First-principles data

crystal & space group & method & remark & Debye mean of the sound speeds [km/s] & highest sound speed in any direction [km/s] & lowest sound speed in any direction [km/s] & acoustic impedance of a polycrystal [MRayl] & least lattice thermal conductivity at 300 K by Cahill's model [W/(m K)] & experiment \\
\hline
B2 Be1 O5 Zn1 & #14 & DFT-r2SCAN & - & 4.48 & 9.36 & 2.87 & 25.0 & 1.51 & - \\
Lu6 Os3 Y1 & #123 & DFT-r2SCAN & metallic, and in good metals electrons carry most of the heat & 1.99 & 3.97 & 1.64 & 38.5 & 0.45 & - \\
C1 O6 Se1 Sr2 & #6 & DFT-r2SCAN & - & 2.91 & 5.77 & 1.86 & 20.5 & 0.88 & - \\
Ba1 Ga2 Te4 & #66 & DFT-r2SCAN & - & 1.80 & 3.35 & 1.40 & 14.6 & 0.30 & - \\
Ge1 Li2 S3 & #36 & DFT-r2SCAN & - & 2.87 & 5.88 & 2.21 & 12.3 & 0.70 & - \\
zinc-blende CdSe & F-43m & r2SCAN+rVV10 & - & 1.79 & 3.85 & 1.19 & 20.3 & 0.39 & CdSe (P63mc): mean speed of sound = 1.831 km/s (polycrystal, 295 K, ultrasonic pulse-echo) \\
TaFeP & F-43m & DFT-r2SCAN & - & 3.75 & 6.11 & 3.35 & 64.4 & 1.05 & - \\
Cd1 Hg2 Li4 Pd1 & #139 & DFT-r2SCAN & metallic, and in good metals electrons carry most of the heat & 1.47 & 3.27 & 0.63 & 23.3 & 0.47 & - \\
As1 Ir1 Sb1 & #14 & DFT-r2SCAN & - & 3.30 & 5.61 & 2.54 & 55.0 & 0.77 & - \\
AlHfF7 & P21 & DFT-r2SCAN & - & 3.93 & 7.17 & 2.71 & 31.8 & 1.21 & - \\
Bi1 O3 Rb1 Sr1 & #173 & DFT-r2SCAN & - & 2.28 & 4.40 & 1.55 & 21.6 & 0.56 & - \\
Ba1 F6 Pt1 & #148 & DFT-r2SCAN & - & 2.22 & 4.23 & 1.75 & 22.9 & 0.68 & - \\
B2 Na1 S6 Tl1 & #1 & r2SCAN+rVV10 & - & 2.03 & 5.58 & 1.26 & 12.7 & 0.53 & - \\